## Sn₃Ge₅ [P3m1]
MS2 results
V/N: 27.2 Å³ per atom

## TaTi₂C₃ [P-6m2]
PBE results
V/N: 12.5 Å³ per atom

## PbSi₂Ge₃ [C222₁]
PBE results
mass density: 5.320 g/cm^3
nearest-neighbor distance averaged over all atoms: 2.485 Å
unit-cell edge length a: 5.879 Å
cell parameter along the b axis: 17.49 Å
length of lattice vector c: 5.844 Å

## ScGaN₂ [R-3m]
SevenNet-0+D3(BJ) (machine-learned potential) results
remark: without LO-TO splitting
highest Γ-point phonon frequency: 675 cm⁻¹

## silver indium telluride (AgInTe₂) [R3m]
LDA results
calculated band gap E_g: 0.00 eV
expt.: AgInTe2 (I-42d): band gap 1.0 eV (bulk)

## WMo₃N₄ [P2/m]
MACE-MPA-0 (machine-learned potential) results
V/N: 9.9 Å³ per atom

## zinc metastannate (ZnSnO₃) [R32], at 5 GPa
rigid-ion Morse (force field) results
V/N: 10.8 Å³ per atom

## Hf₂TiIrSi₄ [Pm], uniaxial [010] strain of -2.25%
PBEsol results
V/N: 15.3 Å³ per atom

## SbVS4 [P-6m2]
HSE06 results
largest local magnetic moment (spin contribution): 1.246 Bohr magnetons

## TaFe₂B₄ [Immm]
PET-OMat-S (machine-learned potential) results
bulk elastic modulus: 262 GPa

## cesium lead iodide (CsPbI₃) [Pm-3m], lattice fixed to that of CsPbBr₃
vdW-DF2 results
bulk elastic modulus: 37 GPa
expt.: unstrained CsPbI3 (Pnma): bulk modulus 14 GPa (powder, synchrotron XRD in a diamond anvil cell)

## NbLi [Pmma]
PET-OMAD-S (machine-learned potential) results
formation energy: 0.52 eV per atom

## SrCaCd₄Sb₄ [P-3m1], +1% biaxial strain in (0001), no Poisson relaxation
WC results
remark: doubtful: it includes the strain energy of another functional's geometry
strain energy: 2.083 meV per atom

## ScZrRu₃Ni₃ [P-4m2]
LDA (VWN) results
density of states N(E) averaged over approximately E_F ± 0.2 eV: 1.012 states/eV per atom

## LuYAl₂O₆ [R32], under biaxial strain of +0.5% in the (10-10) plane
PBEsol results
remark: doubtful: the cells may differ in a second way, such as a distortion that only some of them made, so their differences needn't come from the stated change
V/N: 10.0 Å³ per atom

## PZT 50/50 (Pb₂ZrTiO₆) [I4/m]
PBEsol results
V/N: 13.0 Å³ per atom

## h-boron nitride [P6₃/mmc], uniaxial [1-100] strain of -0.8%
non-SCC DFTB+LJ (tight binding) results
m_e*: 0.57 m_0

## CaCu₂S₂ [I4/mmm]
PBEsol results
elastic stiffness coefficient c33: 155.9 GPa
elastic stiffness coefficient c44: 1.64 GPa
Poisson's ratio ν_H in the Hill approximation: 0.412

## InGa₄AlAs₆ [P3m1]
SevenNet-l3i5 (machine-learned potential) results
bulk elastic modulus: 55 GPa

## Li₃Mg₅ [P3m1]
PET-OMat-S (machine-learned potential) results
bulk elastic modulus: 25 GPa

## FeMnNi [P3m1]
PET-OMat-S (machine-learned potential) results
V/N: 10.7 Å³ per atom

## Al₄B₄N₇As [Pm]
optB86b-vdW results
density of states N(E) averaged over approximately E_F ± 0.4 eV: 0.059 states/eV per atom

## InGa₆AlN₈ [Pm], under biaxial strain of -0.5% in the (010) plane
r2SCAN results
strain energy: 0.702 meV per atom
⟨σ_∥⟩ (tension positive): -1.924 GPa

## Cu₂ZnZrS₄ [I-42m]
PET-OMat-S (machine-learned potential) results
V/N: 20.2 Å³ per atom

## GeSi₅N₈ [Pm], [001] axis strained by +2.4%, remaining dimensions unchanged
MACE-MPA-0 (machine-learned potential) results
strain energy: 7.650 meV per atom
uniaxial tensile stress (negative in compression): 9.242 GPa

## In4PAsSb2 [Pmm2]
PBEsol results
V/N: 30.5 Å³ per atom

## Ga2TeSe, sheet
PET-OMat-S (machine-learned potential) results
remark: without LO-TO splitting
highest Γ-point phonon frequency: 277 cm⁻¹

## La₂ScAlO₆ [P4/mmm], at 3 GPa
HSE06 results
calculated minimum direct band gap: 4.379 eV

## nitratine (NaNO3) [R-3c], -1.5% biaxial strain in the (11-20) plane
LDA results
calculated minimum direct band gap: 3.183 eV

## Cu₂GaAlO₄ [P-3m1]
LDA results
m_e*: 0.53 m_0

## CaMnSe₃ [I4/m]
SevenNet-l3i5 (machine-learned potential) results
remark: not the ground state; doubtful: it relaxed to a cell whose proportions differ from the given one's by over 8%
lowest zone-center optical phonon frequency (negative if imaginary): -50.48 cm⁻¹

## TiNiGe2 [Pmn21]
LDA results
V/N: 13.9 Å³ per atom